Computed values

DFT-PBE run on NaIn5S8 (F-43m) (remark: doubtful) finished: hole mass (harmonic mean over directions) = 1.155 m_e
DFT-PBE run on HfZr2TiO8 (P-42m), +1.5% uniaxial strain along [001] finished: calculated smallest direct gap = 3.445 eV
MACE-MPA-0 (machine-learned potential) run on La2YLuO6 (Pm), uniaxial strain ∥ [100]: +1.5% finished: volume = 15 Å³/atom
r²SCAN+D3(BJ) run on CdSn2ZnO4 (Imm2) finished: volume = 16 Å³/atom
SevenNet-0 (machine-learned potential) run on CoNi3Ge2Si2 (Pm), +1.2% biaxial strain parallel to (001) finished: energy relative to the unstrained cell = 1.622 meV/atom, mean in-plane stress, positive in tension = 1.667 GPa
BLYP run on Ta4MoC5 (R-3m), +1.5% biaxial strain in the (10-10) plane finished: calculated band gap = 0.0 eV
LAK run on zinc blende indium phosphide (F-43m) finished: shear modulus (Hill average) = 36.35 GPa, Young's modulus (Hill average) = 92.51 GPa, elastic constant C11 = 98.37 GPa, elastic constant C12 = 52.41 GPa, elastic constant C44 = 49.44 GPa [experimental value: shear modulus 34.3 GPa (isotropic average of measured elastic constants), Young's modulus 95 GPa (polycrystal), C11 102.2 GPa (zinc blende, 300 K), C12 57.6 GPa (cubic ZnS structure), C44 46 GPa (single crystal, 298 K)]
EAM (force field) run on W2Mo (P-3m1), -0.75% biaxial strain parallel to (0001) (remark: without LO-TO splitting) finished: highest zone-center phonon = 249 cm-1
revPBE run on beta-Si3N4 (P63/m) finished: formation energy = -1.0 eV/atom [experimental value: formation enthalpy -828 kJ/mol (powder, 298.15 K, fluorine combustion calorimetry)]
DFT-r2SCAN run on Na3Fe2NiO6 (C2/m) finished: magnetic moment = 0.9 μB/atom
DFT-PBEsol run on CrNbS4 (Cmmm), uniaxial strain ∥ [001]: -2% finished: longest distance from Cr to its first shell of neighbours = 2.345 Å, mean transverse strain = 0.471 %
SevenNet-l3i5 (machine-learned potential) run on SnTiO2 (R-3m) (remark: without LO-TO splitting) finished: highest zone-center phonon = 544 cm-1
optB88-vdW run on Fe2PtNi (P2/m) finished: density of states within about 0.2 eV of the Fermi level = 0.905 states/eV per atom, mean Fermi velocity = 3.073 10⁵ m/s, spin polarisation near the Fermi level = -55.97 %, largest spin moment on one atom = 2.771 μB
MACE-MPA-0 (machine-learned potential) run on MnCuZnAl (P4mm) finished: volume = 13 Å³/atom
PBE+U run on PbVGe2O7 (Ama2) finished: largest spin moment on one atom = 1.070 μB
GFN1-xTB (tight binding) run on IrNi3Si4 (Pm) (remark: doubtful: it relaxed to a cell whose proportions differ from the given one's by over 8%; without LO-TO splitting) finished: highest zone-center phonon = 341 cm-1